DFT results

compound	symmetry	method	result	experimental value
vacancy-ordered double perovskite Cs2WBr6	-	PBE	highest magnetic moment on any atom 1.29 Bohr magnetons; magnetic polarization J 0.07 T; abs((N_↑ − N_↓)/(N_↑ + N_↓)) at E_F 100 %; energy of the lowest non-ferromagnetic order relative to the ferromagnetic state 26 meV per magnetic atom	-
hexagonal MnCu4In	P6_3mc, #186	r²SCAN	highest magnetic moment on any atom 4.20 Bohr magnetons; magnetic polarization J 0.60 T; abs((N_↑ − N_↓)/(N_↑ + N_↓)) at E_F 34 %; energy of the lowest non-ferromagnetic order relative to the ferromagnetic state 50 meV per magnetic atom	ordered moment 4.5 μB (for Mn, at 22 K, by neutron diffraction)
tetragonal Fe2MoO6	I4_122, #98	PBE	highest magnetic moment on any atom 3.00 Bohr magnetons; magnetic polarization J 0.00 T; energy of the lowest non-ferromagnetic order relative to the ferromagnetic state -484 meV per magnetic atom	-
tetragonal CeMg2Si2	P4/mmm, #123	PBE	highest magnetic moment on any atom 0.73 Bohr magnetons; magnetic polarization J 0.00 T; abs((N_↑ − N_↓)/(N_↑ + N_↓)) at E_F 0.0 %; energy of the lowest non-ferromagnetic order relative to the ferromagnetic state -17 meV per magnetic atom	-
rhombohedral MnGeTe2	R-3m, #166	r²SCAN	highest magnetic moment on any atom 4.42 Bohr magnetons; magnetic polarization J 0.00 T; energy of the lowest non-ferromagnetic order relative to the ferromagnetic state -30 meV per magnetic atom	-
monoclinic NiV3S6	C2/c, #15	r²SCAN	highest magnetic moment on any atom 1.47 Bohr magnetons; magnetic polarization J 0.21 T; abs((N_↑ − N_↓)/(N_↑ + N_↓)) at E_F 100 %	-
trigonal ZnCo2Se4	P-3m1, #164	r²SCAN	highest magnetic moment on any atom 2.16 Bohr magnetons; magnetic polarization J 0.00 T; abs((N_↑ − N_↓)/(N_↑ + N_↓)) at E_F 0.0 %; energy of the lowest non-ferromagnetic order relative to the ferromagnetic state -27 meV per magnetic atom	-
trigonal Mn2C6SbBr	P3m1, #156	r2SCAN+rVV10	highest magnetic moment on any atom 4.12 Bohr magnetons; magnetic polarization J 0.00 T; abs((N_↑ − N_↓)/(N_↑ + N_↓)) at E_F 68 %; energy of the lowest non-ferromagnetic order relative to the ferromagnetic state -197 meV per magnetic atom	-